## pyrite-type nickel diphosphide
rev-vdW-DF2 results
average volume per atom: 13.6 Å3/atom
measured: NiP2 (C2/c): volume = 14.50 Å³/atom (diffraction)

## Zr3N4 (Pnma)
rev-vdW-DF2 results
average volume per atom: 12.4 Å3/atom
measured: Zr3N4 (I-43d): volume = 10.94 Å³/atom (diffraction)

## Mo3Al8 (C2/m, No. 12)
rev-vdW-DF2 results
average volume per atom: 15.1 Å3/atom

## palladium difluoride (Pbca, No. 61)
rev-vdW-DF2 results
remark: open d shells are described poorly without a U
average volume per atom: 12.7 Å3/atom
measured: PdF2 (P42/mnm): volume = 13.64 Å³/atom (diffraction)